Compound  Symmetry  System  Method  Remark  Result  expt.
Na3LiCl3Br  P4/mmm  -  MACE-MPA-0+D3(BJ) (machine-learned potential)  -  bulk modulus K 26 GPa  -
Ca₄ZnSe₅  I4̄m2  -  PBEsol  -  Debye characteristic temperature from elastic data 130.5 K  -
MoPtNi2  Pmm2  -  r2SCAN  doubtful  electron-phonon coupling parameter 0.667; average distance an electron travels between collisions at room temperature 2.838 nm  -
SrMo₂Si₂C  P4/mmm  -  r2SCAN+SOC  -  volume 16.5 A^3/atom  -
Pt₂SiGe₂  Cm  -  PBEsol  -  mean Pt-site bond distance (CN = 4) 2.470 Å  -
Hf₅Ag  P4/mmm  -  HISS  -  wavenumber of the lowest-lying optical phonon at the Brillouin zone centre (negative if imaginary) 59.90 cm-1  -
merenskyite (palladium ditelluride)  -  uniaxial strain ∥ [112̄0]: +1%  PBEsol  -  volume 24.0 A^3/atom  unstrained PdTe2 (P-3m1): volume = 23.90 Å³/atom (113 K, diffraction)
CuZn₂Si  Pmm2  -  LDA (VWN)  -  electronic density of states near the Fermi level (within about 0.2 eV) 0.310 states/eV per atom; mean magnitude of the group velocity on the Fermi surface 9.366 10⁵ m/s  -
Cu₂GaBSe₄  I4̄  -  SevenNet-l3i5+D3(BJ) (machine-learned potential)  -  ΔH_f -0.27 eV/atom  -
Mn2CoSn3  Cmmm  -  HSE06  -  electronic density of states near the Fermi level (within about 0.2 eV) 0.362 states/eV per atom; spin polarization around the Fermi energy -4.94 %; maximum atom-resolved spin moment 4.142 Bohr magnetons  -
MgNbVO₂F₈  Cm  -  MACE-MPA-0+D3(BJ) (machine-learned potential)  doubtful: it relaxed to a cell whose proportions differ from the given one's by over 8%  volume 16.6 A^3/atom  -
Li₃TaS₃Te  R3m  -  LDA  doubtful: it includes the strain energy of another functional's geometry  ΔH_f -1.05 eV/atom  -
CsSr2O6I  R-3  -  rMGGAC  doubtful  hole effective mass (harmonic mean over directions) 3.735 m₀  -
NbZr3C2N2  Cmmm  -  r2SCAN+SOC  -  ΔH_f -1.42 eV/atom  -
ordered GaP₀.₂As₀.₂Sb₀.₆  R3m  biaxially strained by +0.8% in the (101̄0) plane  PBEsol  without LO-TO splitting  highest-frequency Γ mode without LO–TO splitting 333 cm-1  -
Ba₂PbS₃  P3̄m1  -  r2SCAN  -  ΔH_f -1.83 eV/atom  -
ordered K₂NaAs₀.₅P₀.₅  P6̄m2  -  r2SCAN  -  calculated direct band gap 0.704 eV  -
Mg₃ZrSc₂Pd₆  Immm  -  PBEsol  -  wavenumber of the lowest-lying optical phonon at the Brillouin zone centre (negative if imaginary) 58.96 cm-1  -
V₄NbGe₄  I4/m  -  HSE06  -  calculated band gap 0.00 eV  -
LiNi₄Sb  F4̄3m  -  PET-OMat-S (machine-learned potential)  -  ΔH_f -0.11 eV/atom  -
MgAu₂ZnGa  P3m1  -  PET-MAD-S 1.6 (machine-learned potential)  -  volume 18.3 A^3/atom  -
CsLiSnBr₄Cl₂  C2  biaxially strained by -1% in the (001) plane  PET-MAD-S 1.6 (machine-learned potential)  -  volume 35.1 A^3/atom  -
YZr₂N₃  P3̄m1  -  HISS  -  elastic stiffness coefficient c33 469.1 GPa; elastic stiffness coefficient c44 184.5 GPa; isotropic Poisson ratio (VRH) 0.216; polycrystalline longitudinal sound velocity 8.324 km/s; transverse sound velocity v_t of the polycrystalline aggregate 5.007 km/s; Debye characteristic temperature from elastic data 709.7 K  -
RbAuS₂O₈  P1̄  -  HSE06  -  volume 15.6 A^3/atom  volume = 14.54 Å³/atom (diffraction)